Calculated properties

Task: estimate the BEEF-vdW result for FeCo2Ge4 (C2/m) (+1.6% biaxial strain in the (001) plane).
Answer: net magnetic moment 0.13 μB/atom

Task: estimate the HSE06 result for S4 Sc5 Se1 (Immm) (-1% strain applied along the [100] axis).
Answer: density of states within about 0.2 eV of the Fermi level 0.439 states/eV per atom, energy relative to the unstrained cell 0.478 meV/atom and uniaxial stress, positive in tension -0.856 GPa

Q: What does r²SCAN+rVV10 give for Bi4 Si1 Te7 (P-3m1) (remark: doubtful)?
A: The hole mass (harmonic mean over directions) is 0.152 m_e.

Q: What does MACE-MPA-0 (machine-learned potential) give for As4 Cd1 Mg1 Si2 (I-4) (remark: without LO-TO splitting)?
A: The highest zone-center phonon frequency is 355 cm-1.

Q: What does PET-OMat-S (machine-learned potential) give for Ge1 Ir3 Pd1 Si3 (R3)?
A: The volume is 14.1 Å³/atom.

Task: estimate the HSE06 result for Pb3MgHg2Te6 (Cmmm).
Answer: density of states within about 0.4 eV of the Fermi level 0.262 states/eV per atom

Task: estimate the MACE-MPA-0 (machine-learned potential) result for Ba1 Fe2 O6 Sn1 (P4/mmm).
Answer: elastic constant C44 44.00 GPa and Poisson's ratio (Hill average) 0.387

Q: What does rVV10 give for C7H3F2As (P21/m)?
A: The formation energy is -0.16 eV/atom.

Q: What does PBEsol give for Mo1 Ni2 Rh1 (P4/mmm)?
A: The theoretical band gap is 0.00 eV.

Q: What does AM05 give for NaCl-type indium monophosphide (biaxially strained by -0.5% in the (001) plane)?
A: The density of states within about 0.2 eV of the Fermi level is 0.545 states/eV per atom, the mean Fermi velocity is 7.350 10⁵ m/s, the energy relative to the unstrained cell is 0.501 meV/atom and the mean in-plane stress, positive in tension is -0.906 GPa.

Task: estimate the PET-OMat-S (machine-learned potential) result for Ni2 Pd1 Pt2 Ru1 (P4mm).
Answer: energy relative to the I-4m2 order 7.918 meV/atom

Q: What does LDA give for a sheet of Nb2S3Te (+1.6% uniaxial strain along a shortest lattice vector, other dimensions held) (remark: doubtful)?
A: The work function is 5.94 eV.

Task: estimate the PBEsol+DMFT result for B1 C1 Fe1 Nb1 (P4/nmm) (keeping the HfFeBC lattice).
Answer: largest lasting moment of a d shell in the paramagnet 1.099 μB, largest instantaneous moment of a d shell 2.003 μB and mass enhancement of the quasiparticles 2.454

Q: What does PBEsol give for Fe3Co2 (P-3m1) (-1.5% biaxial strain in the (0001) plane)?
A: The lattice constant a is 3.799 Å, the lattice constant c is 4.805 Å, the density is 7.893 g/cm³, the mean distance to the nearest neighbour is 2.325 Å, the shortest distance from Fe to its first shell of neighbours is 2.321 Å and the longest distance from Fe to its first shell of neighbours is 2.784 Å.

Q: What does PBEsol give for PbSb2O6 (P-31m) (-1.5% biaxial strain in the (0001) plane)?
A: The volume is 14.5 Å³/atom.
Experimentally, unstrained PbSb2O6 (P-31m) has a volume of 14.49 Å³/atom (diffraction).

Q: What does MACE-MPA-0 (machine-learned potential) give for Cu2 Gd1 O4 (I41/a)?
A: The lowest optical phonon at the zone centre (negative if imaginary) is 127.1 cm⁻¹.